First-principles data

Crystal & Space group & Case & Functional & Remark & Maximum local spin moment [μB] & observed \\
\hline
CuMoO4-III(0 0 1) surface & - & 17.4 Å slab & HSE06 & not the ground state; doubtful: two programs disagree under PBEsol & 0.778 & - \\
BaSrOsRhO6 & R3 & - & LAK & - & 2.125 & - \\
Cr2TeO6 & P42/mnm & (001) surface, 4.6 Å film & PBEsol & - & 1.637 & - \\
RbMgCrF6 & P312 & - & HSE06 & - & 2.586 & - \\
LiRuBi2O6 & R3 & - & r2SCAN & not the ground state & 1.969 & - \\
Fe6ZrGe4(0001) surface & R-3m & 6.6 Å slab & SOGGA & not the ground state & 2.459 & - \\
RaCuB2O5 & C2 & - & PBEsol+U & - & 0.735 & - \\
Fe4P2O11 & P-1 & - & r2SCAN & not the ground state & 4.187 & - \\
Cs2PbCl2At2 & I4/mmm & neutral H interstitial, 35-atom cell & HSE06+SOC & doubtful: differences from other cells or methods may come from unequal k-meshes, smearings or other settings & 0.337 & - \\
Ir2CoNi & - & (100) thin film, ~7 Å thick, outermost Co replaced by Fe & r2SCAN & - & 3.351 & - \\
MnZnTi2O6 & R3 & In substituting for Zn, 1 in 4 & PBEsol+U & - & 4.591 & - \\
Fe5Al2Si & Fmmm & - & r2SCAN & - & 2.442 & - \\
RbFeMo2O8 & P-3 & - & HSE06 & not the ground state & 4.202 & ordered moment = 3.9 μB (for Fe) \\
Mn2As2O7(1 1 0) surface & C2/m & 10.4 Å slab & r²SCAN+rVV10 & not the ground state; doubtful: the result may have an error that comes from the set-up or the analysis & 4.405 & - \\
CsScMnBr6 & P312 & - & HISS & - & 4.705 & - \\
Fr4AuCl3 & Cmmm & point defect Fr_i⁰, periodic cell with 32 atoms & HLE17 & - & 0.024 & - \\
MgPSe3 & - & point defect Si_P in a sheet, with 12.5% silicon & r²SCAN+D4 & - & 0.078 & - \\
AgAlS2 & P3m1 & C substituting for S (4-fold site), 1 in 18 & r2SCAN & doubtful & 0.699 & - \\
Ba2VO4(0 0 1) surface & I4/mmm & 6.6 Å slab & sX-LDA & - & 1.117 & - \\
Cs2V5O13 & I4mm & - & LDA & doubtful: the moment doesn't fit the electron count, so bands are partly filled on this k-mesh & 0.718 & - \\
beta-MgMoO4 & C2/m & Si substituting for O (site 2 of 5), 1 in 32 & HSEsol & doubtful: differences from other cells or methods may come from unequal k-meshes, smearings or other settings & 0.430 & - \\
AgCuF6(10-10) surface & R-3 & 4.5 Å slab & r2SCAN & doubtful & 0.000 & - \\
CoSb2O3Br2 & - & isolated sheet & r2SCAN & - & 2.544 & - \\
CsMnAs & P4/nmm & - & SOGGA11 & - & 3.279 & - \\